[DFT-PBE] zirconium(III) nitride (ZrN) (space group P63/mmc), ε_biax = -4.5% in the (0001) plane, all other strains zero: electronic DOS in a window of about ±0.2 eV centered on the Fermi energy = 0.287 states/eV per atom, ΔE vs. the undeformed cell = 103.4 meV per atom, average in-plane stress (σxx + σyy)/2 (tensile > 0) = -33.06 GPa
[DFT-PBE] germanium disulphide (GeS2) (space group I-42d): average volume per atom = 25 Å³/atom [lab value: volume 22.88 Å³/atom (diffraction)]
[DFT-PBEsol] Hf1 O6 Sr2 Ti1 (space group P4/mmm), +1% [100] uniaxial strain: average volume per atom = 13 Å³/atom
[DFT-PBEsol] Cd1 Pb1 S4 Sn2 (space group C2/m), (100) plane strained biaxially by -1.5%: maximum first-shell Cd–neighbour separation r_max = 2.753 angstrom, relative change in the (100) interplanar spacing = 1.792 %
[LDA (VWN)] Co5Pt2Cu (space group P3m1): electronic DOS in a window of about ±0.2 eV centered on the Fermi energy = 0.891 states/eV per atom, spin polarization near the Fermi level = -59.63 %, largest on-site spin moment = 1.843 μB
[DFT-PBEsol] B1 Lu1 Ru1 (space group P-62m), (0001) plane strained biaxially by -2%: unit-cell parameter a = 6.424 angstrom, c lattice constant = 3.383 angstrom, theoretical density = 11.82 g/cc, mean nearest-neighbor separation = 2.434 angstrom, shortest Ru nearest-neighbour distance = 2.320 angstrom, maximum first-shell Ru–neighbour separation r_max = 2.832 angstrom
[DFT-r2SCAN] O2 Pb1 Se1 Ti1 (space group P4/mmm), in the PbTiO2S lattice: lowest Γ-point phonon frequency excluding acoustic modes (imaginary reported as negative) = -299.8 cm^-1
[DFT-PBEsol] double perovskite barium magnesium tungstate, (001) plane strained biaxially by -0.8%: ΔE vs. the undeformed cell = 1.481 meV per atom, average in-plane stress (σxx + σyy)/2 (tensile > 0) = -2.023 GPa